Crystal & Symmetry & System & Method & Remark & Result & lab value \\
\hline
C15 Laves phase BaPd$_{2}$ & Fd$\bar{3}$m & - & DFT-PBEsol & - & DOS near E$_{F}$ (about ±0.4 eV) 0.302 states/eV per atom & - \\
MgAlInTiN4 & P3m1 & - & DFT-PBE & - & ΔE$_{f}$ -0.7 eV/atom & - \\
(100)-oriented YCuAs$_{2}$ surface & P4/nmm & film 7.7 angstroms in thickness & vdW-DF & doubtful: it includes the strain energy of another functional's geometry & surface energy γ 1.1 J/m² & - \\
ordered Zr$_{0.5}$Ti$_{0.5}$O$_{2}$ & C2/m & - & DFT-PBE & doubtful: it includes the strain energy of another functional's geometry & ΔE$_{f}$ -3.2 eV/atom & ZrTiO4 (orthorhombic alpha-PbO2 type, disordered, Pbcn): formation enthalpy -2015 kJ/mol, or -3.481 eV/atom (powder, 298 K, oxide-melt solution calorimetry with tabulated oxide enthalpies) \\
(110)-oriented half-Heusler MnPtSb surface & - & film 11.0 angstroms in thickness & CHGNet 0.3.0 (machine-learned potential) & - & surface energy γ 0.5 J/m² & - \\
ordered Sn$_{0.5}$Ge$_{0.5}$O & P4/nmm & neutral O-site vacancy (V$_\text{O}$) (next to 4 Ge), 32-atom supercell, referenced to the pure elements & DFT (LDA) & doubtful: it includes the strain energy of another functional's geometry & formation energy 4.5 eV & - \\
GeBi$_{2}$S$_{2}$Te$_{2}$ & R3m & 2D form, layer number N = 1 & rev-vdW-DF2 & doubtful: the gap is so narrow that the bands may be crossed or inverted & calculated direct band gap 0.332 eV & - \\
PdTeSe & P3m1 & - & DFT-PBEsol & - & DOS near E$_{F}$ (about ±0.4 eV) 0.414 states/eV per atom & - \\